{"formula": "WGe₅C₆", "sg": "C222", "xc": "HSEsol", "calculated band-gap energy [eV]": 0.00}
{"formula": "La₂NbAsO₈", "sg": "I4̄m2", "case": "(100) plane strained biaxially by +2%", "xc": "r2SCAN", "unit-cell parameter c [angstrom]": 6.862, "crystal density [g/cc]": 4.894, "average nearest-neighbor distance ⟨dNN⟩ [angstrom]": 1.888, "min. Nb–1NN distance [angstrom]": 1.849, "longest Nb–neighbour distance in the first coordination sphere [angstrom]": 1.854, "ε⊥ (normal to the (100) plane) [%]": -1.232}
{"formula": "SrAl2Te4", "sg": "Cccm", "xc": "HSE06", "calculated smallest valence-to-conduction band gap at the same k-point [eV]": 2.365}
{"formula": "Sc₂PdCu", "sg": "P4/mmm", "xc": "r2SCAN", "remark": "doubtful", "phonon contribution to the basal-plane electrical resistivity at room temperature [μΩ cm]": 16.69, "electron-phonon coupling parameter": 0.495}
{"formula": "Ca₂Cd₃Se₄Te", "sg": "Cm", "case": "[100] axis strained uniaxially by +2.25%", "xc": "PBEsol", "elastic strain energy [meV per atom]": 2.795, "uniaxial normal stress (compression negative) [GPa]": 1.585}
{"formula": "AgNi₅", "sg": "Cmmm", "xc": "PBEsol", "lattice constant a [angstrom]": 3.583, "lattice parameter b [angstrom]": 10.69, "unit-cell parameter c [angstrom]": 3.578, "crystal density [g/cc]": 9.727, "average nearest-neighbor distance ⟨dNN⟩ [angstrom]": 2.457, "mean nearest-neighbour (NN) distance of silver for a coordination number of 12 [angstrom]": 2.564}
{"formula": "Sc6CoNi3Zn2", "sg": "I4mm", "xc": "MACE-MPA-0 (machine-learned potential)", "remark": "without LO-TO splitting", "highest phonon wavenumber at q = 0 (without LO–TO splitting) [cm-1]": 216}
{"formula": "hexagonal MnCoGe", "sg": "P63/mmc", "case": "+1.5% uniaxial strain along [11-20]", "xc": "PBEsol", "calculated band-gap energy [eV]": 0.00}
{"formula": "NiAs-type magnesium telluride", "case": "+3% [11̄00]/[112̄0] shear strain", "xc": "r2SCAN", "average nearest-neighbor distance ⟨dNN⟩ [angstrom]": 2.951, "min. Mg–1NN distance [angstrom]": 2.951, "longest Mg–neighbour distance in the first coordination sphere [angstrom]": 2.999}
{"formula": "gamma''-NbNi₃", "sg": "I4/mmm", "xc": "PBEsol", "average volume per atom [Å3/atom]": 11.9, "expt.": "volume = 12.14 Å³/atom (diffraction)"}
{"formula": "VIr₅", "sg": "P4/mmm", "xc": "PBEsol", "bulk modulus [GPa]": 358}
{"formula": "FrLaO2", "sg": "P63/mmc", "case": "on the lattice of FrYO2", "xc": "HSE03+SOC", "calculated band-gap energy [eV]": 3.70}